formula	space group	case	functional	remark	result	measured
GaVO4(001) surface	C2/m, monoclinic	18.6 Å thin film	HISS	-	theoretical band gap 4.3 eV	-
Ca3LaPd4	P4/mmm, tetragonal	-	r2SCAN+SOC	-	average DOS within approximately ±0.4 eV of the Fermi level 0.352 states/eV per atom	-
CoPt2Cu	P4/mmm	(110) surface, 3.8 Å film	HSE06	-	theoretical band gap 0.0 eV	-
Hf3S4SeTe	Cm	sheet, 1 layer	HSE06+D3	-	theoretical band gap 0.8 eV	-
ScAg2Sb	P4/mmm, tetragonal	neutral antisite Ag on the Sc sublattice (AgSc), periodic cell with 32 atoms	HSE06	-	average DOS within approximately ±0.4 eV of the Fermi level 0.263 states/eV per atom	-
Zr5Mo(101) surface	P4/mmm, tetragonal	12.7 Å thin film	LDA	doubtful: the cells may differ in a second way, such as a distortion that only some of them made, so their differences needn't come from the stated change	E_vac − E_F 3.6 eV	-
Cd2Sn2S3Te	P4mm	-	HSE06	-	theoretical band gap 0.0 eV	-
MoGaO4(110) surface	I4_1md, tetragonal	4.6 Å thin film	HSE06	doubtful: it includes the strain energy of another functional's geometry	surface energy γ 0.9 J/m2	-
Mg2Ga2S2Se3	P-3m1	sheet, 1 layer	PET-OMat-S+D3(BJ) (machine-learned potential)	-	formation energy from the elements -1.0 eV/atom	-
Zn25Fe2Se27	I-4m2	middle pair	HSE06	-	theoretical largest energy gap near the Fermi level 2.384 eV; theoretical occupied-unoccupied gap 2.384 eV; total magnetization of the cell 8 μ_B; largest local magnetic moment (spin contribution) 3.534 μ_B	-
Ti2AlN	P63/mmc	Co substituting for Ti, 1 in 16	r2SCAN	-	average DOS within approximately ±0.4 eV of the Fermi level 0.408 states/eV per atom; spin polarization near the Fermi level -0.34 %; total magnetization of the cell 2 μ_B; largest local magnetic moment (spin contribution) 1.702 μ_B	-
Sr3CaFe4O12	P4/mmm	Cu substituting for Fe, 1 in 8	r2SCAN	doubtful	unit-cell parameter a 5.384 angstrom; unit-cell parameter c 7.616 angstrom; average distance from the dopant site to its 6 nearest neighbors 1.985 angstrom; change in average atomic volume -0.027 %	-
TiW3N4(100) surface	Imm2, orthorhombic	5.7 Å thin film	r2SCAN+D3(BJ)	-	surface energy γ 3.1 J/m2	-
Mn4ZnGaC2	P-6m2, hexagonal	neutral C monovacancy (VC), 32-atom cell, μ_i = μ_i(pure element)	r2SCAN+rVV10	-	formation enthalpy 0.9 eV	-
In2Al3GaN6	Pm, monoclinic	-	PBEsol	-	hole effective mass (harmonic mean over directions) 0.988 m0; mixing enthalpy with respect to Pmn21 InGa2N3 and Pmn21 InAl2N3 -3.753 meV per atom	-
PdSnSe4	C2/m, monoclinic	2D form, 4-layer stack	r2SCAN+D3(BJ)	-	ionisation energy 5.6 eV	-
NbNi3	-	thin film exposing the (001) face, approximately 14 Å thick	r2SCAN	-	average DOS within approximately ±0.2 eV of the Fermi level 0.614 states/eV per atom	-
Ba4PI5	C2/m	(010) surface, 9.7 Å film	PBEsol	-	EA 2.3 eV	-
Ni5Al	Pmmn, orthorhombic	-	LDA	-	net spin moment 0.1 μB/atom	-
Pt4PdNi5(110) surface	P4/mmm, tetragonal	7.6 Å thin film	HSE06	doubtful: the run may have ended in a false, metastable or unconverged electronic or spin state	average DOS within approximately ±0.2 eV of the Fermi level 0.298 states/eV per atom; spin polarization near the Fermi level -42.51 %; largest local magnetic moment (spin contribution) 1.439 μ_B	-
MnCu4S5	I-4, tetragonal	-	PBEsol	-	bulk modulus B 96 GPa	-
PdAu3	P6_3/mmc, hexagonal	-	PBEsol	-	formation energy from the elements -0.1 eV/atom	PdAu3 (alloy, Fm-3m): formation enthalpy -32 kJ/mol (298 K, direct reaction calorimetry)
RhCo2Ni	P3m1, trigonal	-	r2SCAN	-	average DOS within approximately ±0.2 eV of the Fermi level 0.817 states/eV per atom; average Fermi velocity 3.569 10⁵ m/s; spin polarization near the Fermi level -57.93 %; largest local magnetic moment (spin contribution) 1.930 μ_B	-
alpha-GeSe	-	C dopant on a Se site (CSe), 1 out of 16	MACE-MPA-0 (machine-learned potential)	doubtful: it includes the strain energy of another functional's geometry	substitutional energy 3.8 eV	-